First-principles data

With DFT (PBE), we obtain for cubic platinum silicide in Pm-3m, cubic (under 1.5 GPa) (remark: without LO-TO splitting) an ω_max(Γ) of 101 cm^-1.

Calculations on monoclinic Mo3WS3Te5 in Pm, monoclinic (under 4 GPa) with rev-vdW-DF2 yield a volume per atom of 21 A^3/atom.

With DFT (PBEsol), we obtain for CuInW2O8 in P2 (-2% uniaxial strain along [001]) an E(ε) − E(0) of 2.836 meV/atom.

With HSE06@PBE, we obtain for CdSnO3 in R32 (+0.75% uniaxial strain along [1-100]) a calculated E_gap of 2.0 eV. Measurements on unstrained CdSnO3 (Pnma) find a band gap of 3.0 eV (powder).

Calculations on hexagonal zirconium mononitride in P6_3/mmc, hexagonal ((0001) biaxial strain, ε = +3%) with DFT (PBEsol) yield a density of states N(E) averaged over approximately E_F ± 0.2 eV of 0.247 states/eV per atom, an E(ε) − E(0) of 37.40 meV/atom and an average of the two in-plane principal stresses (tension taken as positive) of 16.52 GPa.

With DFT (PBEsol), we obtain for Si2GeSn in Cm (+1% uniaxial strain along [100]) a longest Si–neighbour distance in the first coordination sphere of 2.600 Å and a mean transverse strain ε_trans of -0.295 %.

Calculations on trigonal NiCoMn in P3m1, trigonal ((0001) biaxial strain, ε = -3%) with DFT (PBEsol) yield a volume per atom of 10 A^3/atom.

With DFT (PBE), we obtain for cubic Hf8CaSr7O24 in Pm-3m, cubic a volume per atom of 14 A^3/atom.

With AM05, we obtain for Ta in Im-3m (at 5 GPa) a volume per atom of 17 A^3/atom. In the lab, Ta (Im-3m) at ambient pressure shows a volume of 18.01 Å³/atom (diffraction).

With WC, we obtain for monoclinic Co3RhRu2Ta2 in C2/m, monoclinic a density of states N(E) averaged over approximately E_F ± 0.2 eV of 0.984 states/eV per atom.

Calculations on orthorhombic ScB3N4 in Imm2, orthorhombic (under 3 GPa) with DFT (LDA) yield a density of states N(E) averaged over approximately E_F ± 0.2 eV of 0.205 states/eV per atom.

Calculations on a sheet of NbSe2 (+2% uniaxial strain along a shortest lattice vector) with DFT (PBE) yield a density of states N(E) averaged over approximately E_F ± 0.2 eV of 0.693 states/eV per atom, an E(ε) − E(0) of 2.428 meV/atom and a σ_2D (uniaxial, tensile positive) of 1.220 N/m.

Calculations on trigonal GaInPSb in P3m1, trigonal with PBE+D3(BJ) yield a lowest Γ-point phonon frequency excluding acoustic modes (imaginary reported as negative) of 42.12 cm^-1.

With PET-OMAD-S (machine-learned potential), we obtain for cubic PbSi in Pm-3m, cubic an enthalpy of formation of 0.5 eV atom⁻¹.

With DFT (PBEsol), we obtain for tetragonal Zr2HfSiO8 in I-4, tetragonal (remark: doubtful) a m_e* of 2.56 m_e.

Calculations on MnFePt2Ni4 in Pmmm with DFT (LDA) yield a unit-cell parameter a of 3.587 Å, a b of 3.611 Å, a lattice parameter c of 7.223 Å, a theoretical density of 13.06 g/cm^3 and an average nearest-neighbor distance of 2.532 Å.

With MACE-MPA-0 (machine-learned potential), we obtain for Mg2AsCl in R3m (remark: doubtful: it relaxed to a cell whose proportions differ from the given one's by over 8%) a lowest Γ-point phonon frequency excluding acoustic modes (imaginary reported as negative) of 51.75 cm^-1.

Calculations on rhombohedral ordered In1.5Ga0.5S3 in R3, rhombohedral (-0.75% uniaxial strain parallel to [11-20]) with HSE06@PBE yield a calculated E_g^dir of 1.199 eV.

Calculations on orthorhombic Ni2FeMn in Pmmm, orthorhombic ((001) biaxial strain, ε = -1.2%) with MEAM (force field) yield a volume per atom of 11 A^3/atom.

Calculations on trigonal tellurium in P3_221, trigonal with r²SCAN+D3(BJ) yield a calculated E_gap of 0.3 eV. When Te (P3221) is measured, the band gap is 0.34 eV (crystalline Te).

With MACE-MPA-0 (machine-learned potential), we obtain for tetragonal In3P2Sb in I-4m2, tetragonal an incompressibility of 56 GPa.

Calculations on Y3NiB7 in Cmcm with DFT (PBE) yield a unit-cell parameter a of 3.426 Å, a b of 15.75 Å and a lattice parameter c of 9.345 Å.

Calculations on orthorhombic NbHfCo4Si4 in Cmmm, orthorhombic with DFT (PBE) yield a theoretical density of 7.854 g/cm^3, an average nearest-neighbor distance of 2.351 Å, a unit-cell parameter a of 5.201 Å, a b of 9.681 Å, a lattice parameter c of 5.202 Å and an average distance from the Nb site to its 16 nearest neighbors of 2.942 Å.

With DFT (PBEsol), we obtain for cubic AlMg3 in Pm-3m, cubic a density of states N(E) averaged over approximately E_F ± 0.2 eV of 0.410 states/eV per atom and an avg. Fermi velocity v_F of 10.09 10⁵ m/s.